[rev-vdW-DF2] Ge2Bi2Te5 in R3m, #160, under biaxial strain of +2% in the (0001) plane: energy relative to the unstrained structure = 5.244 meV/atom, average in-plane stress (σxx + σyy)/2 (tensile > 0) = 1.311 GPa
[DFT (PBE)] Ru3Co2Cu in Pm, -2% uniaxial strain along [010]: average volume per atom = 12.5 A^3/atom
[DFT (PBE)] NaH6TeO6F in R3, #146, [0001] axis strained uniaxially by -1.6%: a-axis length = 6.162 Å, c-axis lattice parameter = 13.29 Å, ρ = 3.098 g/cm^3, average distance from each atom to its closest neighbor = 1.203 Å, d_min(F–first shell) = 1.502 Å, longest F–neighbour distance in the first coordination sphere = 1.502 Å
[DFT (PBE)] YSc2InN4 (yttrium scandium indium nitride) in P4mm, #99: elastic stiffness coefficient c13 = 110.3 GPa, elastic stiffness coefficient c33 = 244.1 GPa, elastic stiffness coefficient c44 = 122.7 GPa
[PET-OMat-S (machine-learned potential)] Pt3PdGeSi3 in Pm, +1.5% biaxial strain in the (100) plane: average volume per atom = 15.8 A^3/atom
[DFT (PBEsol)] CoSi in P4/mmm: ρ = 6.868 g/cm^3, average distance from each atom to its closest neighbor = 2.395 Å, a-axis length = 2.677 Å, c-axis lattice parameter = 2.936 Å, ⟨dNN⟩ (Si site, 12-fold coordination) = 2.489 Å; vs experimental value: CoSi (cubic, P213): density = 6.6 g/cm³
[DFT (PBEsol)] InPN2 in P3m1: ΔHf = 0.22 eV/atom
[DFT (PBE)] TiSSe, freestanding sheet: average distance from each atom to its closest neighbor = 2.470 Å, out-of-plane distance between the outermost atoms = 2.967 Å, a-axis length = 3.477 Å, ⟨dNN⟩ (Ti site, 6-fold coordination) = 2.498 Å
[r2SCAN meta-GGA] Sr2TiFeO6 in P4/mmm, on the lattice of Sr2RuFeO6: density of states N(E) averaged over approximately EF ± 0.2 eV = 0.088 states/eV per atom, degree of spin polarisation around EF = 51.41 %, largest local magnetic moment (spin contribution) = 3.127 Bohr magnetons
[HSE06 hybrid DFT] Bi2ScAlO6 (bismuth scandium aluminum oxide) in P4/mmm, #123: calculated E_gap = 1.84 eV
[PET-OMat-S (machine-learned potential)] Ti2WPtSi4 (titanium tungsten platinum silicide) in Pm, #6: ΔHf = -0.42 eV/atom
[PBE+D3(BJ)] AlCl3 (aluminum chloride) in C2/m, #12, ε_biax = +1.5% in the (001) plane, all other strains zero: calculated direct gap Eg,dir = 5.182 eV
[DFT (PBEsol)] WTaO4 (tungsten tantalum oxide) in P-42_1m, #113, fixed WIrO4 cell: calculated E_gap = 0.00 eV
[SevenNet-0 (machine-learned potential)] AuCu3-type ThSn3: polycrystalline longitudinal elastic wave velocity vl = 2.863 km/s, vt (polycrystal) = 1.079 km/s, Debye temperature derived from elastic moduli = 121.6 K
[SevenNet-l3i5 (machine-learned potential)] AuSn2In2 in C222: average volume per atom = 26.0 A^3/atom
[DFT (PBEsol)] GaSbSeTe2, freestanding sheet: average distance from each atom to its closest neighbor = 2.823 Å, out-of-plane distance between the outermost atoms = 6.593 Å, a-axis length = 4.033 Å, ⟨dNN⟩ (Ga site, 6-fold coordination) = 2.777 Å
[DFT (PBEsol)] CuPt-ordered In0.5Al0.5P in R3m, #160 (remark: without LO-TO splitting): maximum zone-center phonon frequency (no LO-TO splitting) = 418 cm⁻¹
[DFT (PBEsol)] Hg2MgHfSe4 (mercury magnesium hafnium selenide) in P-3m1, #164: average volume per atom = 25.8 A^3/atom
[r2SCAN meta-GGA] intermetallic Fe2CoNi in Amm2, #38 (remark: doubtful: it relaxed to a cell whose proportions differ from the given one's by over 8%): density of states N(E) averaged over approximately EF ± 0.4 eV = 0.766 states/eV per atom, degree of spin polarisation around EF = -65.32 %, largest local magnetic moment (spin contribution) = 3.086 Bohr magnetons
[PBE+D3(BJ)] ordered Cd0.5Hg0.5Br2 in C2/m, #12, fixed CdHgCl4 cell (remark: doubtful): harmonic mean of the directional hole effective masses = 0.750 mₑ
[PBE+U] LaNi2VO7 in Pmmn: ΔHf = -1.94 eV/atom
[DFT (PBEsol)] rhombohedral BiFeO3: largest local magnetic moment (spin contribution) = 3.389 Bohr magnetons; vs experimental value: ordered moment = 3.9 μB (for Fe, give or take 0.2, including the spin that spreads onto neighbouring oxygen, at 5 K, by inelastic neutron scattering, on a single crystal)
[GFN1-xTB (tight binding)] ordered W0.75Mo0.25Se2 in Imm2, #44, under biaxial strain of +0.5% in the (001) plane (remark: doubtful): electron effective mass m* = 0.77 mₑ
[revPBE] GeTi2VO8 in Cmm2, #35 (remark: doubtful: it includes the strain energy of another functional's geometry): ΔHf = -2.41 eV/atom